| crystal | space group | case | theory | remark | maximum zone-center phonon frequency (no LO-TO splitting) [cm^-1] | measured |
|---|---|---|---|---|---|---|
| GaHO2 | - | sheet, on the lattice of AuHO2 | PBE | without LO-TO splitting | 1789 | - |
| Au8O3S | P-42m, No. 111 | - | MACE-MPA-0 (machine-learned potential) | without LO-TO splitting | 444 | - |
| InSbSe2 | I4/mcm, No. 140 | - | PET-OMAD-S (machine-learned potential) | without LO-TO splitting | 158 | - |
| Au2O3F | R-3m, No. 166 | - | SevenNet-0 (machine-learned potential) | without LO-TO splitting | 521 | - |
| Na2PbPBr | Cmmm | - | PET-OMAD-S (machine-learned potential) | without LO-TO splitting | 228 | - |
| MoSSe | - | sheet | SevenNet-0 (machine-learned potential) | without LO-TO splitting | 422 | - |
| rock-salt ZrN | - | +1% biaxial strain parallel to (001) | PET-MAD-S 1.6 (machine-learned potential) | without LO-TO splitting | 482 | - |
| AlScY2O6 | Fm-3m, No. 225 | - | PET-OMat-S (machine-learned potential) | without LO-TO splitting | 858 | - |
| 2H-AlN | - | +0.75% biaxial strain parallel to (0001) | PBEsol | without LO-TO splitting | 707 | AlN (F-43m): highest zone-centre phonon = 646 cm⁻¹ (film, infrared spectroscopic ellipsometry) |
| Si5C3 | P-43m, No. 215 | +1.5% biaxial strain parallel to (001) | PET-OMat-S (machine-learned potential) | without LO-TO splitting | 671 | - |
| HgZn5Se2Te4 | P3m1 | - | Stillinger-Weber (force field) | without LO-TO splitting | 304 | - |
| BN | - | isolated sheet, biaxial in-plane strain ε = +0.75% | GFN1-xTB (tight binding) | without LO-TO splitting | 1210 | - |
| Fe2PtNi | Pmm2 | - | EAM (force field) | without LO-TO splitting | 287 | - |
| cubic K3Bi | Fm-3m | - | SevenNet-l3i5+D3(BJ) (machine-learned potential) | without LO-TO splitting | 113 | - |
| In2SrSi2 | I4/mmm, No. 139 | - | PBE | without LO-TO splitting | 368 | - |
| α-LiFeO2-type InLiO2 | - | +2% strain along the [001] axis, no transverse cell relaxation | PET-OMAD-S (machine-learned potential) | without LO-TO splitting | 549 | - |
| wurtzite InP | - | ε_[0001] = +4.5%, uniaxial | PBE | without LO-TO splitting | 292 | InP (F-43m): highest zone-centre phonon = 304 cm⁻¹ (at room temperature, by Raman scattering, on a single crystal) |
| NiAs-type BiPt | - | - | PBEsol | without LO-TO splitting | 172 | - |
| GaInCu2O4 | P-3m1, No. 164 | - | MACE-MPA-0 (machine-learned potential) | without LO-TO splitting | 658 | - |
| GaAgY2 | P4/mmm, No. 123 | at p = 3 GPa | PET-OMat-S (machine-learned potential) | without LO-TO splitting | 159 | - |
| AlPdHf | F-43m, No. 216 | constrained to the HfAuAl lattice | optB88-vdW | without LO-TO splitting | 217 | - |
| ZrSnTe | P4/nmm | on the lattice of ZrGeTe | LDA | without LO-TO splitting | 253 | - |
| Nb7TaP8 | Fmm2, No. 42 | - | MACE-MPA-0 (machine-learned potential) | without LO-TO splitting | 263 | - |
| MoTe2 | - | isolated sheet, biaxial in-plane strain ε = -1% | MACE-MPA-0 (machine-learned potential) | without LO-TO splitting | 272 | - |
| TiBaO3 | Amm2, No. 38 | ε_[010] = -1.5%, uniaxial | PET-OMat-S (machine-learned potential) | without LO-TO splitting | 549 | unstrained TiBaO3 (Amm2): highest zone-centre phonon = 532 cm⁻¹ (Raman scattering) |
| β-Ge3N4 | P63/m | +3% biaxial strain in the (0001) plane, other dimensions held | PBEsol | without LO-TO splitting | 822 | unstrained Ge3N4 (Fd-3m): highest zone-centre phonon = 856 cm⁻¹ (powder, Raman spectroscopy) |
| WMoN2 | Cc | - | SevenNet-0 (machine-learned potential) | without LO-TO splitting | 701 | - |
| tetragonal BaO2 | - | under +5.4% shear between [001] and [100] | PBE | without LO-TO splitting | 881 | unstrained BaO2 (I4/mmm): highest zone-centre phonon = 843 cm⁻¹ (powder, Raman) |
| RuCuAl | F-43m | +1.5% biaxial strain in the (111) plane | PET-MAD-S 1.6 (machine-learned potential) | without LO-TO splitting | 287 | - |
| AlCo2Ta | P4/mmm, No. 123 | - | PBEsol | without LO-TO splitting | 350 | - |
| Zn2Cd2MgO5 | R3m, No. 160 | - | MACE-MPA-0 (machine-learned potential) | without LO-TO splitting | 556 | - |
| GeSb2P2I2 | R3m | - | PET-MAD-S 1.6 (machine-learned potential) | without LO-TO splitting | 313 | - |